Simulation summary

r2SCAN meta-GGA gives L12 Ni3Mn a spin polarisation of the current of 56 %, a lowest plasma frequency of any direction of 5.90 eV, a highest plasma frequency of any direction of 5.90 eV, a resistivity times mean free path of 9.5 10⁻¹⁶ Ω m², a resistivity times mean free path, along the best axis of 9.5 10⁻¹⁶ Ω m² and a resistivity times mean free path, along the worst axis of 9.5 10⁻¹⁶ Ω m². a learned potential, quasi-harmonic to first order, on a structure that the potential relaxed and DFT didn't predicts that VNiP (Pnma) has a mean linear thermal expansion at 300 K by a learned potential of 9.1 10⁻⁶/K, a mean linear thermal expansion from 300 to 1000 K by a learned potential of 10.1 10⁻⁶/K, a mean Grüneisen parameter at 300 K by a learned potential of 1.86, a thermal pressure coefficient at 300 K by a learned potential of 5.73 MPa/K, a thermal expansion along a at 300 K by a learned potential of 9.5 10⁻⁶/K and a thermal expansion along b at 300 K by a learned potential of 8.3 10⁻⁶/K. r2SCAN meta-GGA gives BaLiSb (P63/mmc) a density of 4.58 g/cm³, an energy above competing phases of -65 meV/atom and a cohesive energy of 3.20 eV/atom. DFT (PBEsol) gives Rh4TcSr2B4 (Fmmm) (remark: the magnetic order is undecided) a net magnetic moment of 0.00 μB per atom. r2SCAN meta-GGA predicts that AgCrGeS4 (P2/m) has a volume of 19.3 Å³ per atom. r2SCAN+rVV10 gives CsTl3Te2 (P3m1) a calculated band gap of 1.10 eV. r2SCAN+rVV10 gives Na3PO3Se (R3c) a volume of 15.3 Å³ per atom. r2SCAN meta-GGA predicts that PaSe (C2/m) has a net magnetic moment of 0.00 μB per atom. Experimentally, PbI2 (2H, P-3m1) has an electronic permittivity of 5.9 (along c). r2SCAN meta-GGA predicts that PbI2 (Pnma) has an electronic permittivity of 6.70. r2SCAN+rVV10 predicts that RhBaH2 (Cmcm) has a net magnetic moment of 0.06 μB per atom. rev-vdW-DF2 predicts that LuCl3 (C2/m) has a volume of 28.6 Å³ per atom. r2SCAN meta-GGA predicts that ScB (R-3m) has a volume of 13.8 Å³ per atom. r2SCAN meta-GGA predicts that pseudowollastonite-type BaGeO3 has a volume of 18.3 Å³ per atom. r2SCAN+rVV10 gives La4SiTe3 (I4/mmm) a calculated band gap of 0.00 eV. r2SCAN meta-GGA predicts that ZrAsS (Immm) has a density of 5.67 g/cm³ and a states at Fermi level of 0.198 per eV per atom. r2SCAN, for the best-conducting or the mean polarisation predicts that RuTh2I2 (P-3m1) has an energy of the lowest plasmon for the best-conducting or the mean polarisation of 14.80 eV. r2SCAN meta-GGA predicts that Be2MgP2 (P-3m1) has a volume of 14.3 Å³ per atom. r2SCAN meta-GGA gives VPt3 (Pm-3m) a root-mean-square Fermi velocity of 3.62 10⁵ m/s and an excess of the majority spin's squared plasma frequency over the minority's of 10.1 eV². r2SCAN+rVV10 predicts that Pb2BaF6 (I4/mmm) has a lowest optical vibration of 50 cm⁻¹ and a top vibration frequency of 350 cm⁻¹. r2SCAN meta-GGA predicts that CsCl-type AlIr has a net magnetic moment of 0.00 μB per atom. r2SCAN+rVV10 gives K3AsSe3 (P213) a net magnetic moment of 0.00 μB per atom. Measurements on ScFeO3 (R3c) find an ordered moment of 3.71 μB (for Fe, 5 K, neutron powder diffraction). r2SCAN+U gives LiNbO3-type ScFeO3 a largest atomic moment of 3.91 μB, a magnetisation of 0.00 T and a lead of parallel spins over the best other order of -165 meV per magnetic atom. When CsGeSe3 (Pna21) is measured, the volume is 34.02 Å³/atom (293 K, diffraction). a learned potential, on a structure that the potential relaxed and DFT didn't gives CsGeSe3 (C2/c) a volume by a learned potential, on a structure that it relaxed and DFT didn't of 34.84 Å³ per atom, a formation energy by a learned potential, on a structure that it relaxed and DFT didn't of -0.724 eV per atom and an energy above rivals by a learned potential, on a structure that it relaxed and DFT didn't of 49 meV per atom. rev-vdW-DF2 predicts that Li4H3 (R-3m) has a net magnetic moment of 0.00 μB per atom. r2SCAN meta-GGA gives La2CuSi3 (P-6m2) a net magnetic moment of 0.00 μB per atom. DD-RSH-CAM predicts that rock-salt KH has a calculated band gap of 6.46 eV. r2SCAN+rVV10 gives MnKSb (P4/nmm) a mean electron effective mass of 1.35 electron masses. r2SCAN meta-GGA gives AuCuCs2S3 (Pmma) a density of 3.94 g/cm³ and a cohesive energy of 3.26 eV/atom. r2SCAN meta-GGA predicts that CoTaLiH5 (Imm2) has a density of 7.21 g/cm³, an energy above competing phases of 155 meV/atom, a cohesive energy of 3.31 eV/atom and a states at Fermi level of 0.18 per eV per atom. r2SCAN meta-GGA gives Ir2Mg3H6 (P-3m1) a density of 7.57 g/cm³ and a cohesive energy of 3.52 eV/atom. As measured, AlF3 (R-3c) has a density of 3.07 g/cm³ (288 to 298 K) and a cohesive energy of 5.35 eV per atom (heats of formation). r2SCAN meta-GGA gives AlF3 (Fd-3m) a density of 2.50 g/cm³, an energy above competing phases of 20 meV/atom and a cohesive energy of 5.41 eV/atom. r2SCAN, of the electrons alone, at long wavelengths gives TaOCl2 (C2/m) a refractive index of 2.113 and a birefringence of 0.554.